Simulation summary

Within MACE-MPA-0 (machine-learned potential), Ba3Eu3Ca2Mg4 in I4/mmm (remark: not the ground state) is found to have an atomic volume of 40.7 Å^3/atom.
Within r2SCAN meta-GGA, InGaP2 in P3m1 is found to have an atomic volume of 22.9 Å^3/atom.
Within HSE12s, BaMgCu2P2 in P-3m1 is found to have a VRH shear modulus G of 39.50 GPa, a Hill-averaged Young's modulus of 100.5 GPa, a second-order elastic constant C11 of 160.2 GPa, a second-order elastic constant C12 of 44.71 GPa, a second-order elastic constant C13 of 39.76 GPa and a second-order elastic constant C33 of 107.4 GPa.
Within r2SCAN+D3(BJ), Nb3SeTe8 in C2/m (under +2.25% shear between [100] and [010]) is found to have a mean density of states in a window of roughly ±0.4 eV centred on EF of 0.636 states/eV per atom, a ΔE vs. the undeformed cell of 0.524 meV atom⁻¹ and a shear stress of 0.270 GPa.
Within DFT (PBEsol), ZnY3N in Pmmm is found to have a mean density of states in a window of roughly ±0.2 eV centred on EF of 0.709 states/eV per atom, a VRH shear modulus G of 22.37 GPa, a Hill-averaged Young's modulus of 60.67 GPa, a direction-averaged Drude plasma frequency of 3.261 eV, a ρ × λ (directional average) of 18.16 10⁻¹⁶ Ω m² and a ν (Hill average) of 0.356.
Ta2WGe6 in C222 was studied in r2SCAN+rVV10, where its atomic volume equals 15.7 Å^3/atom.
ZrPdNiSi2 in I-4m2 was studied in HSE06 hybrid DFT, where its second-order elastic constant C33 equals 291.4 GPa, its second-order elastic constant C44 equals 85.45 GPa, its ν (Hill average) equals 0.319, its polycrystalline longitudinal sound velocity equals 6.235 km s⁻¹, its speed of sound (shear waves, polycrystal) equals 3.215 km s⁻¹ and its Debye temperature from elastic constants equals 438.2 K.
MgAg2Te2 in P-3m1 was studied in HSE06 hybrid DFT, where its atomic volume equals 25.2 Å^3/atom.
Ca2PtAu in P4/mmm was studied in DFT (PBEsol), where its computed bandgap energy equals 0.00 eV.
Within HSE06 hybrid DFT, Ta4Pd in I4/mmm is found to have a mean density of states in a window of roughly ±0.2 eV centred on EF of 0.730 states/eV per atom.
ZnSn5 in Cmmm was studied in HSE06 hybrid DFT, where its computed bandgap energy equals 0.00 eV.
Within HSE06 hybrid DFT, Ca2RhNiGe2 in P-4m2 is found to have a lowest Γ-point phonon frequency excluding acoustic modes (imaginary reported as negative) of 108.4 1/cm.
Ti3SiGe4 in Amm2 (on the lattice of Sn3SiGe4) was studied in r2SCAN meta-GGA, where its mean density of states in a window of roughly ±0.2 eV centred on EF equals 0.775 states/eV per atom.
Mg3Zn2Se2Te3 in Imm2 was studied in DFT (PBEsol), where its lowest Γ-point phonon frequency excluding acoustic modes (imaginary reported as negative) equals 32.98 1/cm, its average high-frequency dielectric constant equals 6.417 and its long-wavelength refractive index n∞ averaged over polarisation directions equals 2.533.
Within LDA+SOC, HfTe2 (hafnium ditelluride) in R-3m is found to have a computed bandgap energy of 0.00 eV.
Sc4Zn3CuSn4 in Imm2 was studied in r2SCAN meta-GGA, where its atomic volume equals 19.5 Å^3/atom.
Within SevenNet-0 (machine-learned potential), TiMoZnAl in Pmmm (remark: without LO-TO splitting) is found to have a highest-frequency Γ mode without LO–TO splitting of 278 1/cm.
MgCaO2 in R3m (under 4 GPa pressure) was studied in HSE06 hybrid DFT, where its computed minimum direct band gap equals 5.036 eV.
cubic copper nitride was studied in rev-vdW-DF2, where its atomic volume equals 14.1 Å^3/atom. Experimentally, it has a volume of 13.87 Å³/atom (diffraction).
Within r2SCAN meta-GGA, ordered Mg0.25Zn0.75Se0.75Te0.25 in Pmm2 (remark: without LO-TO splitting) is found to have a highest-frequency Γ mode without LO–TO splitting of 318 1/cm.
ordered Si0.75Ge0.25SSe in P1 was studied in DFT (PBEsol), where its polycrystalline longitudinal sound velocity equals 3.575 km s⁻¹, its speed of sound (shear waves, polycrystal) equals 2.135 km s⁻¹ and its Debye temperature from elastic constants equals 243.7 K.
Within DFT-LDA, Ga2SeTe2 in Imm2 is found to have a lowest Γ-point phonon frequency excluding acoustic modes (imaginary reported as negative) of 46.00 1/cm.
HfTiPtS6 in P3m1 was studied in r2SCAN+rVV10, where its lattice parameter a equals 3.533 Å, its lattice constant c equals 16.87 Å, its crystal density equals 5.588 g/cm³ and its average nearest-neighbor distance ⟨dNN⟩ equals 2.452 Å.
ordered Zr0.5Ti1.5Ge in I4mm was studied in DFT (PBEsol), where its heat of formation equals -0.72 eV atom⁻¹.